Calculated properties

MoSSe [Cm], under 1.5 GPa pressure / GFN1-xTB (tight binding) (remark: doubtful: it relaxed to a cell whose proportions differ from the given one's by over 8%) / calculated smallest direct gap 1.029 eV
brucite-type H2CdO2 / GW (G₀W₀@PBE) / calculated smallest direct gap 3.990 eV
MgZnO2 [P-6m2] / PBE+U / calculated smallest direct gap 2.491 eV [experiment: MgZnO2 (alloy, P63mc): band gap 4.5 eV (film)]
Bi2Sb2S3Te3 [Cm], uniaxial strain ε = +1.5% along [010] / r2SCAN+D4 (remark: doubtful: the gap is so narrow that the bands may be crossed or inverted) / calculated smallest direct gap 0.144 eV
Al2AsSb [R3m], biaxially strained by -1% in the (11-20) plane / PBE / calculated smallest direct gap 0.391 eV
CdZnSSe [P3m1], uniaxial strain ε = -1.6% along [0001] / HSE06@PBE / calculated smallest direct gap 1.628 eV [experiment: Cd0.5Zn0.5S0.5Se0.5 (wurtzite, P63mc): band gap 2.43 eV (film, 300 K, optical transmission)]
GaAlSe3 [Cm] / LDA / calculated smallest direct gap 0.918 eV
PbSi2C3 [P3m1] / HSE06 / calculated smallest direct gap 1.674 eV
Cd2In3ScO8 [R-3m] / PBEsol / calculated smallest direct gap 1.498 eV
Ag2TaNbO6 [R-3] / HSE06@PBE / calculated smallest direct gap 3.526 eV
HfTiO4 [Pmn2_1] / revPBE / calculated smallest direct gap 2.196 eV
InSe, freestanding sheet, both in-plane lattice constants changed by +2% / LDA / calculated smallest direct gap 1.366 eV
Al2ScInN4 [P2/m], uniaxial strain ε = +0.8% along [001] / r2SCAN / calculated smallest direct gap 2.353 eV
SnF2 [P4_12_12], uniaxial strain ε = +0.8% along [100] / HSE06 / calculated smallest direct gap 4.959 eV
InGaSSe [R3m], biaxially strained by +1.6% in the (0001) plane / r2SCAN+rVV10 / calculated smallest direct gap 0.808 eV
AlB3N4 [P-6m2] / HSE06 / calculated smallest direct gap 4.355 eV
wurtzite BeO, biaxially strained by -1% in the (0001) plane / LDA / calculated smallest direct gap 8.195 eV [experiment: unstrained BeO (wurtzite, P63mc): band gap 10.6 eV]
Sc3GaO6 [R3], under 4 GPa pressure / PBE / calculated smallest direct gap 4.624 eV
KInS2 [R-3m], biaxially strained by +1.5% in the (0001) plane / GW (G₀W₀@PBEsol) / calculated smallest direct gap 3.086 eV
NaMgHBr2 [Pmmm] / PBEsol0 / calculated smallest direct gap 5.711 eV
HfTi3O8 [Cm], +3.6% shear strain between [001] and [010] / HSE06 / calculated smallest direct gap 4.647 eV
BaPbZr2O6 [I4mm], uniaxial [100] strain of +1%, laterally clamped / PBEsol / calculated smallest direct gap 3.266 eV
tetragonal BiOBr [P4/nmm] / GW (G₀W₀@LDA) / calculated smallest direct gap 3.668 eV [experiment: smallest direct gap 3.0 eV (293 K, optical absorption)]
Tl6SiGeF14 [Cmmm], under 1.5 GPa pressure / HSE06@PBE / calculated smallest direct gap 4.563 eV
cinnabar HgTe / HSE06 / calculated smallest direct gap 1.278 eV [experiment: HgTe (F-43m): band gap 0 eV (a semimetal, at an unstated temperature)]
SiSe2 [P-3m1] / rev-vdW-DF2 / calculated smallest direct gap 1.065 eV
GeSi2C3 [P3m1] / HSE06@PBE / calculated smallest direct gap 3.521 eV
Cd4SSe2Te [Pm], biaxially strained by -1% in the (001) plane / HSE06@PBE / calculated smallest direct gap 0.990 eV
GeSi5 [Imm2], uniaxial [001] strain of +3%, laterally clamped / GFN1-xTB (tight binding) / calculated smallest direct gap 0.880 eV
NaBaBi [P-62m], +2.25% biaxial strain in the (0001) plane / PBE+D3(BJ) / calculated smallest direct gap 0.168 eV
PHF2 [P2_12_12_1], (001)-plane biaxial strain: +2%, cell clamped out of plane / rev-vdW-DF2 / calculated smallest direct gap 3.484 eV
Ag6Cr2O8BrCl [P4mm] / PBE0 / calculated smallest direct gap 2.856 eV